Simulation summary

Crystal	Symmetry	System	Theory	Remark	Result	experiment
La<sub>4</sub>YAu<sub>5</sub>	P4/mmm, no. 123	(110)-oriented surface, 5.2 Å thick film	r2SCAN	-	N(E) within ~0.2 eV of E<sub>F</sub> 1.022 states/eV per atom	-
HfZrCGe	P-6m2, no. 187	neutral Zr-on-Ge antisite defect (next to 6 Hf), 32 atoms/cell	HSE06	-	N(E) within ~0.4 eV of E<sub>F</sub> 0.351 states/eV per atom	-
V<sub>2</sub>O<sub>5</sub>	Fdd2, no. 43	neutral vacancy on the O sublattice (site 3 of 3), 28 atoms/cell	HSE06	doubtful: it relaxed to a cell whose proportions differ from the given one's by over 8%	calculated largest gap near E<sub>F</sub> 2.070 eV; calculated energy gap between occupied and unoccupied states 2.070 eV; net spin magnetic moment per cell 2 Bohr magnetons; largest local spin magnetic moment μ<sub>spin</sub> 0.791 Bohr magnetons	V2O5 (Pmmn): band gap 2.17 eV (n-type, bulk oxide)
cubic CsK<sub>2</sub>Sb	-	(110)-oriented surface, 9.1 Å thick film	HSEsol	-	valence band maximum below the vacuum level 2.8 eV	CsK2Sb (Fm-3m): ionisation energy 1.93 eV (film, photoemission spectral response)
Ag3InAl2Se6	I-4	-	PBEsol	-	VRH shear modulus G 16.70 GPa; polycrystalline Young's modulus (Hill) 45.77 GPa; elastic stiffness coefficient c<sub>11</sub> 74.88 GPa; elastic stiffness coefficient c<sub>12</sub> 52.25 GPa	-
ScCd<sub>3</sub>InO<sub>6</sub>	R3m, no. 160	In-site Pb, 1 in every 4 substituted	r²SCAN+rVV10	doubtful: the moment doesn't fit the electron count, so bands are partly filled on this k-mesh	net spin magnetic moment per cell 0.556 Bohr magnetons; largest local spin magnetic moment μ<sub>spin</sub> 0.086 Bohr magnetons	-
chalcopyrite CuAlS<sub>2</sub>	I-42d, no. 122	Al-site B, B doping level: 25%	HSE06	-	a-axis lattice constant 5.252 angstrom; length of lattice vector c 10.12 angstrom; avg. dopant–NN distance (4 neighbors) 1.961 angstrom; ΔV<sub>atom</sub>/V<sub>atom</sub> -6.007 %	-
NbB	I4<sub>1</sub>/amd, no. 141	-	HSE06	-	V/N 11 Å³ per atom	NbB (Cmcm): volume 11.39 Å³/atom (diffraction)